Within r2SCAN meta-GGA, AlCo6Mn5 (space group Cmmm) (remark: 30% if the elements aren't told apart) is found to have a share of the equilibrium shape on its main form of face of 21 %.
Within r2SCAN+U, scaled to measurement, MgZn4Se5 (space group P3m1) is found to have an energy of Mn²⁺'s emission from r2SCAN+U of 2.25 eV.
Within r2SCAN meta-GGA, NaZn4As3 (space group R-3m) is found to have a volume of 20.2 Å³ per atom. When it is measured, the volume is 20.61 Å³/atom (200 K, diffraction).
the tetragonal silicon disulfide(110) surface (space group I-42d) was studied in r2SCAN+rVV10, where its ionization potential equals 7.00 eV.
Within r2SCAN meta-GGA, the PbBe2GeP4(112) surface (space group I-4) (remark: may be polar) is found to have a surface energy of 0.90 J/m².
Within r2SCAN+rVV10, ScBiS3 (space group Pnma) is found to have a volume of 23.2 Å³ per atom.
NbZrSe4 (space group P2/m) was studied in r2SCAN+rVV10, where its volume equals 23.7 Å³ per atom.
Within DFT (PBEsol), a neutral O vacancy in Cd2Ir2O7 (space group Fd-3m) is found to have a change of the net moment by a vacancy of 0.00 μB.
Within r2SCAN+rVV10, PbLa3O (space group Pm-3m) is found to have a mean surface energy of the equilibrium shape of 1.05 J/m², a flatness of the equilibrium shape of 1, an elongation of the equilibrium shape of 1, a sphericity of the equilibrium shape of 0.97 and a formation energy of a 5 nm particle of -1.451 eV per atom.
Within r2SCAN meta-GGA, GaLa3Si3 (space group Imm2) is found to have a bulk modulus of 75 GPa.
VCrS3 (space group R-3) was studied in r2SCAN meta-GGA, where its net magnetic moment equals 0.40 μB per atom.
magnesium hydride (MgH2) (space group Pbca) was studied in a fit to the RPA's screening (on r2SCAN's bands), where its inverse range of the screening equals 1.21 Å⁻¹.
the Al6C3N2(0001) surface (space group R-3m) was studied in r2SCAN meta-GGA, where its ionization potential equals 4.82 eV.
Pd2Sr3O5 (space group Immm) (ion: O, by: vacancy, directions: 1) was studied in r2SCAN (on a learned potential's structures, which DFT didn't relax again where its forces were small, with any size correction from that potential's own relaxations), where its migration barrier for O by vacancies along the easiest path equals 1.45 eV.
TaPtTe5 (space group Cmcm) was studied in r2SCAN+rVV10, where its shear modulus equals 19 GPa and its Young's modulus equals 48 GPa.
Zn2OSe (space group I-42d) was studied in r2SCANh, where its net magnetic moment equals 0.00 μB per atom.
Cs2SiSe4 (space group C2/m) was studied in r2SCAN+rVV10, where its formation energy equals -1.04 eV per atom.
Zn3BeSe4 (space group P-43m) was studied in r2SCAN meta-GGA, where its bulk modulus equals 69 GPa.
the cubic scandium dodecaboride(210) surface was studied in r2SCAN meta-GGA, where its surface energy equals 2.77 J/m².
Within r2SCAN meta-GGA, HfGe (space group Cmcm) is found to have a density of 11.51 g/cm³, an energy above competing phases of 23 meV/atom, a cohesive energy of 5.79 eV/atom and a states at Fermi level of 0.30 per eV per atom.
Within r2SCAN+DMFT at 600 K, paramagnetic, La2ZnRhO6 (space group P21/c) (double counting: following, kelvin: 600) is found to have a paramagnet's largest lasting local moment along one axis by DMFT of 0.77 μB.
Within DFT (PBEsol), the Pb2Pt(310) surface (space group I4/mcm) is found to have a surface energy of 0.57 J/m².
Within HSE06 hybrid DFT, ScS2 (space group C2/m) is found to have a computed least direct gap of 2.66 eV.
Within rev-vdW-DF2, 3R-molybdenum diselenide is found to have a density of 6.86 g/cm³ and an energy above competing phases of -265 meV/atom. In the lab, MoSe2 (P63/mmc) shows a density of 6.9 g/cm³.
the BaLiN(102) surface (space group P4_2/mmc) was studied in r2SCAN meta-GGA (remark: perhaps lowered by a distortion), where its surface energy equals 0.55 J/m².
Within r2SCAN meta-GGA, the CdLuCsTe3(130) surface (space group Cmcm) is found to have a surface energy of 0.28 J/m².
Cd_i in In2ZnGeN4 (space group I-42m) was studied in r2SCAN meta-GGA, where its change of the cell's net moment with one Cd atom added equals 0.00 μB.
Within r2SCAN+rVV10, V5B6 (space group Cmmm) is found to have a shear modulus of 253 GPa and a Young's modulus of 589 GPa.
Within r2SCAN meta-GGA, Hf5Ge3 (space group P6_3/mcm) (elements: metals) (remark: another defect is cheaper) is found to have an energy of the cheapest swap of two unlike atoms of 4.67 eV.
Ga6CdTe10 (space group C2) was studied in r2SCAN+rVV10, where its density equals 5.60 g/cm³, its energy above competing phases equals 5 meV/atom and its cohesive energy equals 3.02 eV/atom.
Within r2SCAN meta-GGA, a neutral Fe vacancy in L12 FePd3 (space group Pm-3m) is found to have a change of the net moment by a vacancy of -3.64 μB.
InTe (space group R3m) was studied in HSE06+D3, where its formation energy equals -0.37 eV per atom. In the lab, InTe (I4/mcm) shows a formation enthalpy of -17.2 kcal/mol (298 K).